Simulation summary

According to SevenNet-l3i5 (machine-learned potential), CaMnTe₂ (space group C2/m) has an atomic volume of 29.0 Å^3/atom.
According to MACE-MPA-0 (machine-learned potential), Cu3O2Se (space group P-6m2) has an atomic volume of 13.7 Å^3/atom.
At the DFT-PBE level, Hf₂GeSiO₈ (space group R3m) shows an atomic volume of 24.5 Å^3/atom.
At the PET-OMat-S (machine-learned potential) level, 3C-SiC (space group F-43m) (-0.5% biaxial strain in the (001) plane) shows an atomic volume of 10.4 Å^3/atom. When unstrained SiC (F-43m) is measured, the volume is 10.35 Å³/atom (diffraction).
According to DFT-PBE, PbHgO₂ (space group Pmma) has an atomic volume of 17.0 Å^3/atom.
At the PET-OMAD-S+D3(BJ) (machine-learned potential) level, ZrTiN₂I₂ (space group Pmm2) (uniaxial [100] strain of -0.8%) shows an atomic volume of 20.6 Å^3/atom.
At the DFT-PBEsol level, Li2Ni3Ga (space group R-3m) shows an atomic volume of 12.6 Å^3/atom.
At the DFT-PBE level, delafossite copper indium oxide (space group R-3m) (biaxially strained by +1.6% in the (10-10) plane) shows an atomic volume of 14.5 Å^3/atom. When unstrained CuInO2 (R-3m) is measured, the volume is 13.60 Å³/atom (diffraction).
At the DFT (LDA) level, cubic zirconium dioxide (space group Fm-3m) (P = 12 GPa) shows an atomic volume of 10.2 Å^3/atom. Experimentally, ZrO2 (Fm-3m) at ambient pressure has a volume of 11.34 Å³/atom (diffraction).
According to MACE-MPA-0 (machine-learned potential), SnGeSi₂Se₈ (space group P3) has an atomic volume of 39.4 Å^3/atom.
According to DFT (LDA), NaCl-type gallium(III) nitride has an atomic volume of 9.3 Å^3/atom. Experimentally, GaN (P63mc) has a volume of 11.52 Å³/atom (diffraction).
At the PBE+U level, BaSr₂MnO₅ (space group I4/mcm) shows an atomic volume of 15.9 Å^3/atom.
At the PBE+D3(BJ) level, BiSb₅Te₆ (space group P3m1) shows an atomic volume of 31.5 Å^3/atom.
At the DFT-PBE level, TiWRu₂ (space group Pmma) shows an atomic volume of 14.8 Å^3/atom.
At the DFT-PBEsol level, insoluble anhydrite (calcium sulphate) (biaxially strained by +0.5% in the (100) plane) shows an atomic volume of 12.7 Å^3/atom. When unstrained CaSO4 (Cmcm) is measured, the volume is 12.63 Å³/atom (diffraction).
According to DFT-PBEsol, CuNbO₃ (space group R-3c) (P = 6 GPa) has an atomic volume of 10.6 Å^3/atom. Experiment gives CuNbO3 (C2/m) at ambient pressure a volume of 13.54 Å³/atom (diffraction).